Calculated properties

Formula & Symmetry & Case & Theory & Remark & Highest zone-center phonon [cm-1] & experiment \\
\hline
InAuCu$_{2}$Sn$_{8}$ & I4/mmm & - & DFT (PBEsol) & without LO-TO splitting & 153 & - \\
GdHAt$_{2}$ & P6$_{3}$/mmc & constrained to the LuHAt$_{2}$ lattice & rVV10 & without LO-TO splitting & 916 & - \\
HfZr2TiO8 & P-42m & -0.5% biaxial strain in the (100) plane & r2SCAN meta-GGA & without LO-TO splitting & 749 & - \\
Rb$_{2}$PdAsP & P2$_{1}$/m & +1.2% (001) biaxial strain & r2SCAN meta-GGA & without LO-TO splitting & 405 & - \\
Ga$_{2}$AlBSb$_{4}$ & P3m1 & - & DFT (PBEsol) & without LO-TO splitting & 517 & - \\
Ag$_{2}$Cu$_{3}$Al$_{2}$ & C2/m & - & HSE06 hybrid DFT & without LO-TO splitting & 258 & - \\
Mo2Si & I4/mcm & +3.6% shear strain between [100] and [001] & r2SCAN meta-GGA & without LO-TO splitting & 477 & - \\
PdPbCl$_{6}$ & R$\bar{3}$m & - & DFT (PBEsol) & without LO-TO splitting & 324 & - \\
Cd$_{2}$HfO$_{4}$ & C2/m & +2.25% equibiaxial strain in (001), other strain components zero & r2SCAN meta-GGA & without LO-TO splitting & 662 & - \\
TiAl3-type Pd$_{3}$In & - & - & vdW-DF & without LO-TO splitting & 176 & - \\
Ir$_{3}$PtAl$_{4}$ & Pmmm & - & r2SCAN meta-GGA & without LO-TO splitting & 344 & - \\
SiGe$_{3}$O$_{8}$ & P$\bar{4}$ & +2.4% equibiaxial strain in (001), other strain components zero & rigid-ion Morse (force field) & doubtful; without LO-TO splitting & 1020 & - \\
NiAs-type NbS & P6$_{3}$/mmc & -1.5% (10$\bar{1}$0) biaxial strain & vdW-DF3-opt1 & without LO-TO splitting & 402 & - \\
Ag5Sn & R32 & +3.6% biaxial strain in the (10-10) plane, other dimensions held & DFT (PBEsol) & without LO-TO splitting & 131 & - \\
Rb3NaAuICl2 & Pm & +0.75% shear strain between [100] and [010] & DFT (PBEsol) & without LO-TO splitting & 148 & - \\
MoTe2 & P-6m2 & - & r²SCAN+rVV10 & without LO-TO splitting & 292 & MoTe2 (P63/mmc): highest zone-centre phonon = 290 cm⁻¹ (micro-Raman) \\
Zn2STe & P3m1 & -2.4% biaxial strain in the (11-20) plane & r2SCAN meta-GGA & without LO-TO splitting & 342 & - \\
TaNb$_{2}$Co$_{2}$Mo & Cmmm & - & MACE-MPA-0 (machine-learned potential) & without LO-TO splitting & 192 & - \\
Ca$_{2}$YS$_{3}$ & P$\bar{3}$m1 & - & r2SCAN meta-GGA & without LO-TO splitting & 308 & - \\
YZr2N3 & P-3m1 & - & DFT (PBEsol) & without LO-TO splitting & 498 & - \\
Sc2GaN3 & I4/mmm & at 3 GPa & r2SCAN meta-GGA & without LO-TO splitting & 684 & - \\
rhombohedral graphite (C) & R$\bar{3}$m & shear strain of +1.12% between the [1$\bar{1}$00] and [11$\bar{2}$0] directions & GFN1-xTB (tight binding) & without LO-TO splitting & 1508 & unstrained C (diamond, Fd-3m): highest zone-centre phonon = 1332 cm⁻¹ (single crystal, Raman) \\
alpha-MgCl$_{2}$ & - & shear strain of +5.4% between the [1$\bar{1}$00] and [11$\bar{2}$0] directions & r²SCAN+D3(BJ) & without LO-TO splitting & 355 & - \\
NbAgNi$_{4}$ & F$\bar{4}$3m & - & DFT (PBEsol) & without LO-TO splitting & 410 & - \\
IrRhCdGa & F$\bar{4}$3m & - & DFT-LDA & without LO-TO splitting & 221 & - \\
MgTiCu2 & Fm-3m & - & DFT (PBEsol) & without LO-TO splitting & 306 & - \\
MgLi2SiTe4 & I-42m & - & DFT (PBEsol) & without LO-TO splitting & 381 & - \\
Li$_{4}$OCl$_{2}$ & I4/mmm & - & r²SCAN+D3(BJ)-ATM & without LO-TO splitting & 623 & - \\
Rb$_{2}$SnMg$_{2}$Te$_{4}$ & C2/m & - & HSE06 hybrid DFT & without LO-TO splitting & 293 & - \\
MgZrGa$_{6}$ & P4/mmm & - & DFT (PBEsol) & without LO-TO splitting & 246 & - \\
Lu2Pb2O7 & Fd-3m & on the lattice of Lu2Sn2O7 & r2SCAN meta-GGA & without LO-TO splitting & 730 & - \\
niggliite (PtSn) & - & - & PET-OMat-S (machine-learned potential) & without LO-TO splitting & 180 & - \\